Calculated properties

- HfTiNbSe6 (#146): rev-vdW-DF2 cell volume per atom 23 A^3/atom
- ZrAuZn (#107): PBEsol product of resistivity and electron mean free path, averaged over directions 8.825 10⁻¹⁶ Ω m², ρλ perpendicular to the c-axis 7.769 10⁻¹⁶ Ω m², ρ0λ along c 12.12 10⁻¹⁶ Ω m², Voigt-Reuss-Hill Poisson ratio ν_VRH 0.380
- Ti4Zn (#139), +2.4% (100) biaxial strain: r²SCAN wavenumber of the lowest-lying optical phonon at the Brillouin zone centre (negative if imaginary) 113.2 cm-1
- CuNbO3 (#148): r²SCAN calculated bandgap energy 1.3 eV [measured: CuNbO3 (C2/m): band gap 1.89 eV (powder, diffuse reflectance)]
- LiCuGa2SeS3 (Cm): PBEsol (remark: doubtful) average electronic part of the relative permittivity 7.126, orientationally averaged refractive index in the long-wavelength limit 2.669
- RhAg3Zn4 (#123): PBEsol cell volume per atom 15 A^3/atom
- AgCuHgSnS4 (#82): PBEsol (remark: doubtful) κph ∥ c at 300 K 1.178 W m-1 K-1
- La4CuZn (#123): PBEsol (remark: doubtful) average DOS within approximately ±0.2 eV of the Fermi level 0.991 states/eV per atom
- FeRu3Ga12 (#38), +1.2% (001) biaxial strain: PBEsol E_strain 3.469 meV/atom, ⟨σ∥⟩ (tension positive) 2.696 GPa
- SbSeCl (#12): r²SCAN+D3(BJ) calculated bandgap energy 1.1 eV
- ZnO (F-43m), +1.5% uniaxial strain along [001]: PBEsol+D3 cell volume per atom 12 A^3/atom [measured: unstrained ZnO (P63mc): volume 11.80 Å³/atom (diffraction)]
- Mg2EuAs2 (#164), -1.5% (0001) biaxial strain: CHGNet 0.3.0 (machine-learned potential) wavenumber of the lowest-lying optical phonon at the Brillouin zone centre (negative if imaginary) 72.39 cm-1
- HgCu2S2Te (#156): PET-MAD-S 1.6 (machine-learned potential) (remark: without LO-TO splitting) highest-frequency Γ mode without LO–TO splitting 339 cm-1
- Ta2AlSn3 (Fmm2): HSE06 heat of formation 0.0 eV atom⁻¹
- Ta2Mo (#129): r²SCAN (remark: without LO-TO splitting) highest-frequency Γ mode without LO–TO splitting 245 cm-1
- Cd7S2Se3Te2 (#160): PET-OMAD-S (machine-learned potential) c44 11.54 GPa, Voigt-Reuss-Hill Poisson ratio ν_VRH 0.370, polycrystalline P-wave velocity 3.498 km s⁻¹, aggregate shear-wave velocity VS 1.588 km s⁻¹, Debye temperature from elastic constants 174.0 K
- barium aluminum niobate (#225), uniaxial strain ε = +1% along [111]: HSE06 calculated bandgap energy 4.4 eV
- K2NaSbO4 (#82): PBEsol cell volume per atom 18 A^3/atom
- Mg2CdZnO4 (#115): r²SCAN cell volume per atom 13 A^3/atom
- Si5C (#156): LDA heat of formation 0.3 eV atom⁻¹
- GaAl6BN8 (#216), 3 GPa: PET-MAD-S 1.6 (machine-learned potential) average lattice thermal conductivity at 300 K 47.71 W m-1 K-1, isotopically pure lattice thermal conductivity κ_pure at 300 K, averaged over x, y and z 49.10 W m-1 K-1
- NaNiCl3 (#148): HISS c44 15.24 GPa, maximum atom-resolved spin moment 1.743 μ_B, Voigt-Reuss-Hill Poisson ratio ν_VRH 0.290, polycrystalline P-wave velocity 4.439 km s⁻¹, aggregate shear-wave velocity VS 2.414 km s⁻¹, Debye temperature from elastic constants 288.7 K
- TiSnS2Se2 (#164): rev-vdW-DF2 bulk modulus B 35 GPa
- Cd3Zn2Se2Te3 (R3m): PET-OMAD-S (machine-learned potential) wavenumber of the lowest-lying optical phonon at the Brillouin zone centre (negative if imaginary) 24.40 cm-1, average lattice thermal conductivity at 300 K 2.450 W m-1 K-1, lattice thermal conductivity perpendicular to the c axis at 300 K 2.600 W m-1 K-1, isotopically pure lattice thermal conductivity κ_pure at 300 K, averaged over x, y and z 2.479 W m-1 K-1
- Sc3Ni2Zn (#123), +1.2% (100) biaxial strain: r²SCAN (remark: without LO-TO splitting) highest-frequency Γ mode without LO–TO splitting 264 cm-1
- Zr2Pt2GeSn (#160): r²SCAN calculated bandgap energy 1.2 eV
- cubic antiperovskite Sr3PbO, +2% (110) biaxial strain: HSE06 calculated minimum vertical band gap 0.171 eV, E_strain 7.272 meV/atom, ⟨σ∥⟩ (tension positive) 2.043 GPa
- In3Al5P6As2 (R3m): PET-MAD-S 1.6 (machine-learned potential) heat of formation -0.5 eV atom⁻¹
- Hf2ScN (P63/mmc): HSE06 average DOS within approximately ±0.2 eV of the Fermi level 0.494 states/eV per atom
- chalcopyrite zinc germanium diarsenide: mBEEF cell volume per atom 23 A^3/atom [measured: volume 22.40 Å³/atom (diffraction)]
- W4Rh (#166): PBEsol ρλ perpendicular to the c-axis 7.974 10⁻¹⁶ Ω m², ρ0λ along c 6.757 10⁻¹⁶ Ω m², Voigt-Reuss-Hill Poisson ratio ν_VRH 0.341, polycrystalline P-wave velocity 4.998 km s⁻¹, aggregate shear-wave velocity VS 2.457 km s⁻¹, Debye temperature from elastic constants 330.1 K
- SiGe (#194): PET-MAD-S 1.6 (machine-learned potential) cell volume per atom 18 A^3/atom